Calculated properties

[PBE] AuInSn2, (110) film, about 7 Å thick (on the ordered crystal's own axes): E_vac − EF = 4.11 eV
[PBE] CoNiAl2(110) surface (space group P4/mmm), slab thickness = 6.1 Å: E_vac − EF = 4.78 eV
[PBE] C (space group Fmmm), sheet, thickness of 2 layers: E_vac − EF = 4.29 eV [measured: C (graphene monolayer on H-terminated SiC, P63/mmc): work function 4.79 eV (monolayer, film, frequency-modulated Kelvin probe force microscopy)]
[PBEsol] ZrWC2(11-20) surface (space group P-6m2), slab thickness = 4.6 Å: E_vac − EF = 3.67 eV
[PBEsol] orthorhombic PtSi(001) surface (space group Pnma), slab thickness = 6.0 Å: E_vac − EF = 4.77 eV [measured: PtSi (Pnma): work function 4.97 eV]
[LDA] MoGe2 (space group Pnma), (100) surface, 9.5 Å film: E_vac − EF = 4.97 eV
[PBEsol] eta-TiNi3(0001) surface (space group P6_3/mmc), slab thickness = 18.7 Å: E_vac − EF = 4.65 eV
[LDA] LiZn, (111) film, about 11 Å thick, with Au for the outermost Li: E_vac − EF = 4.71 eV